crystal, space group, system, method, remark, result, measured
Pd3NiRu4P4, No. 215, -, LAK, doubtful, density of states within about 0.4 eV of the Fermi level 0.488 states/eV per atom, -
Sn2AuNi3, No. 164, -, r2SCAN meta-GGA, -, "density of states within about 0.2 eV of the Fermi level 0.386 states/eV per atom; Drude plasma energy (mean over directions) 5.748 eV; Drude plasma energy (in the basal plane) 6.156 eV; Drude plasma energy (along c) 4.830 eV; resistivity times mean free path, ρλ (mean over directions) 10.71 10⁻¹⁶ Ω m²; resistivity times mean free path, ρλ (in the basal plane) 9.620 10⁻¹⁶ Ω m²", -
ordered Mg0.5Zn0.5PbAs2, No. 82, at the lattice parameters of MgZnSn2As4, DFT (PBEsol), -, lowest optical phonon at the zone centre (negative if imaginary) 33.80 cm⁻¹, -
Ta6O, No. 12, at a pressure of 10 GPa, r2SCAN meta-GGA, -, density of states within about 0.2 eV of the Fermi level 0.473 states/eV per atom, -
Rh2Cr, No. 63, -, r2SCAN meta-GGA, -, density 11.04 g/cm³; mean distance to the nearest neighbour 2.605 Å; lattice constant a 2.670 Å; lattice constant b 13.74 Å; lattice constant c 4.226 Å; mean distance from the Cr site to its 12 nearest neighbours 2.633 Å, -
AlB2-type hafnium diboride, No. 191, -, MN12-SX, -, density of states within about 0.2 eV of the Fermi level 0.084 states/eV per atom, -
CaBa2Te3, No. 164, -, DFT (PBEsol), -, elastic constant C13 26.16 GPa; elastic constant C33 53.00 GPa; elastic constant C44 27.97 GPa; Poisson's ratio (Hill average) 0.265; longitudinal speed of sound in a polycrystal 3.447 km/s; transverse speed of sound in a polycrystal 1.950 km/s, -
C5Si3, No. 8, -, MS0, doubtful: it includes the strain energy of another functional's geometry, energy of formation 0.15 eV/atom, -
InGa2Al3As4Sb2, Cm, -, r2SCAN meta-GGA, -, mean distance from In to its 4 nearest neighbours 2.666 Å; mean distance from Ga to its 4 nearest neighbours 2.521 Å, -
HfZrB4, Pmma, 2 + 2 superlattice, DFT (PBEsol), -, density of states within about 0.4 eV of the Fermi level 0.096 states/eV per atom; shear modulus (Hill average) 250.7 GPa; Young's modulus (Hill average) 567.0 GPa; Poisson's ratio (Hill average) 0.131; longitudinal speed of sound in a polycrystal 8.217 km/s; transverse speed of sound in a polycrystal 5.354 km/s, "HfZrB4 (alloy, P6/mmm): Young's modulus 528.2 GPa (98% dense, micro-indentation)"
Au6Nb2Ta, No. 166, -, PBEsol+DMFT, -, largest lasting moment of a d shell in the paramagnet 0.121 μB; largest instantaneous moment of a d shell 1.766 μB; mass enhancement of the quasiparticles 1.083, -
wurtzite zinc telluride, -, under uniaxial strain of -0.75% in the [11-20] direction, DFT-LDA, -, volume 26.6 Å³/atom, unstrained ZnTe (P63mc): volume 27.59 Å³/atom (diffraction)
vanadium aluminum carbide, No. 160, -, DFT (PBEsol), -, energy of formation -0.57 eV/atom, "V2AlC (P63/mmc): formation enthalpy -188.3 kJ/mol, or -0.4879 eV/atom (298 K, from measured equilibrium temperature)"
Li2BeSiTe4, No. 82, -, LAK, -, energy of formation -0.55 eV/atom, -
Sr2RuH6, Fm-3m, +2% biaxial strain in the (001) plane, DFT (PBEsol), -, lowest optical phonon at the zone centre (negative if imaginary) 125.9 cm⁻¹; mean electronic relative permittivity 4.413; long-wavelength refractive index (mean over directions) 2.101; birefringence (extraordinary less ordinary index) -0.007, -
Ti6Nb4CoPd, I4/mmm, +1.5% biaxial strain in the (110) plane, HSE06 hybrid DFT, -, calculated band gap 0.00 eV, -